First-principles data

At the r2SCAN level, hexagonal InSn2Ti6 (space group P-62m) shows a ρ of 6.215 g/cc, a nearest-neighbor distance averaged over all atoms of 2.771 Å, an a-axis length of 7.472 Å, a c of 3.534 Å and a mean bond length between the In site and its 9 nearest neighbours of 2.784 Å.
According to PBEsol+U, trigonal F6FeLi (space group P312) has a largest single-site spin moment (m_max) of 2.688 Bohr magnetons.
At the r2SCAN level, orthorhombic GeO4Zr (space group Cmmm) (+3% biaxial strain in the (001) plane) (remark: without LO-TO splitting) shows a highest optical phonon frequency at Γ of 751 cm-1. As measured, unstrained GeO4Zr (I41/a) has a highest zone-centre phonon of 802 cm⁻¹ (powder, Raman spectroscopy).
At the PBEsol level, trigonal BaIrO6Si (space group P312) (-1% uniaxial strain along [11-20]) (remark: doubtful; without LO-TO splitting) shows a highest optical phonon frequency at Γ of 737 cm-1.
According to r2SCAN, ZrAl3-type InPd3 (-1% uniaxial strain along [001]) has an average Poisson strain of 0.439 %.
According to PBEsol, trigonal Mg2S3Sr (space group P-3m1) has a bulk elastic modulus of 68 GPa.
According to HSEsol, Na2CaGeCl6 (space group R3) (at 0.5 GPa) has a calculated bandgap energy of 4.99 eV.
At the r2SCAN level, tetragonal NbTi2Zn3 (space group P4/mmm) shows a calculated bandgap energy of 0.00 eV.
According to TPSS, hexagonal B2Nb has a near-Fermi-level density of states (DOS, window half-width ≈ 0.4 eV) of 0.351 states/eV per atom.
At the PBEsol level, cubic AgBaH6Ir (space group F-43m) shows a V/N of 11.6 Å3/atom.
At the BEEF-vdW level, full-Heusler TiFe2Ge (space group Fm-3m) (on the lattice of TiFe2Si) (remark: without LO-TO splitting) shows a highest optical phonon frequency at Γ of 317 cm-1.
According to rVV10, monoclinic HfSe5Sn2Te (space group Cm) has a frequency of the lowest Γ-point optical mode (negative values denote imaginary frequencies) of 31.02 cm-1.
At the PET-OMat-S (machine-learned potential) level, rhombohedral ordered CdS0.4Se0.2Te0.4 (space group R3m) shows a Voigt–Reuss–Hill shear modulus of 14.84 GPa, a Young's modulus (Voigt–Reuss–Hill average) of 39.81 GPa, a c11 of 61.77 GPa, a c12 of 33.22 GPa, a c13 of 29.01 GPa and a c33 of 71.62 GPa.
At the HSE06 level, fcc Pd (-0.8% biaxial strain in the (110) plane) shows a near-Fermi-level density of states (DOS, window half-width ≈ 0.2 eV) of 1.507 states/eV per atom, an average Fermi velocity of 3.770 10⁵ m/s, an energy relative to the unstrained structure of 1.076 meV atom⁻¹ and a direction-averaged in-plane stress σ_ip (positive for tension) of -1.533 GPa.
At the PET-OMat-S (machine-learned potential) level, rhombohedral LiPSr (space group R-3m) shows a V/N of 26.9 Å3/atom.
According to r2SCAN+D3(BJ), Hf3S3Se2Te (space group P3m1) (+0.75% biaxial strain in the (0001) plane) has an a-axis length of 3.748 Å, a c of 18.42 Å, a ρ of 6.798 g/cc, a nearest-neighbor distance averaged over all atoms of 2.626 Å, a minimum first-shell distance around Se of 2.666 Å and a longest center-to-vertex distance in the Se coordination polyhedron of 2.669 Å.
At the TASK level, orthorhombic ordered Ga0.5Al0.5N (space group Pmc2_1) shows a calculated bandgap energy of 4.36 eV.
At the r2SCAN level, orthorhombic HfN4Y3 (space group Cmmm) shows a V/N of 13.7 Å3/atom.
According to PBEsol, cubic IrRhSiZn (space group F-43m) (remark: without LO-TO splitting) has a highest optical phonon frequency at Γ of 260 cm-1.
At the HSE06 level, Ca2SeTe (space group R3m) shows a calculated bandgap energy of 2.36 eV.
According to HSE06, orthorhombic P2Rb2Si (space group Ibam) has a calculated direct band gap of 2.550 eV.
According to HSE06, rhombohedral F6NiPt (space group R-3) (-0.75% biaxial strain in the (10-10) plane) has a calculated bandgap energy of 4.44 eV.
At the HSE06+D3(BJ) level, monoclinic PtS4Se2Ta2 (space group C2/m) shows a V/N of 18.9 Å3/atom.
According to r2SCAN, tetragonal GeMoSi (space group I4mm) has a near-Fermi-level density of states (DOS, window half-width ≈ 0.2 eV) of 0.084 states/eV per atom.